{"compound": "Ca3SnF4", "space_group": "P4/mmm", "method": "r²SCAN+rVV10", "net moment [μB per atom]": 0.00}
{"compound": "rubidium strontium bismuth oxide (RbSrBi2O6)", "space_group": "#225", "method": "PBE", "density [g/cm³]": 7.11, "energy above competing phases [meV/atom]": 74, "cohesive energy [eV/atom]": 4.03, "states at Fermi level [per eV per atom]": 0.08}
{"compound": "potassium silver phosphide (K2AgP)", "space_group": "#63", "method": "r²SCAN+rVV10", "volume [Å³ per atom]": 27.4, "expt.": "volume 28.14 Å³/atom (diffraction)"}
{"compound": "hafnium zirconium cadmium boride (HfZr2CdB4)", "space_group": "#187", "method": "r2SCAN", "net moment [μB per atom]": 0.00}
{"compound": "Pd5Hg3 intermetallic", "space_group": "#65", "method": "r²SCAN+rVV10", "density [g/cm³]": 14.22, "cohesive energy [eV/atom]": 3.30, "states at Fermi level [per eV per atom]": 0.29}
{"compound": "magnesium zinc tin oxide (MgZnSn2O6)", "space_group": "#146", "method": "r2SCAN", "mean electron mass [electron masses]": 0.28}
{"compound": "ThZrCo2Ge4", "space_group": "Immm", "method": "r2SCAN", "density [g/cm³]": 8.93, "cohesive energy [eV/atom]": 5.19, "states at Fermi level [per eV per atom]": 0.423}
{"compound": "Sc2(CN2)3", "space_group": "#155", "method": "r²SCAN, of the electrons alone, at long wavelengths", "refractive index": 2.087, "birefringence": 0.770}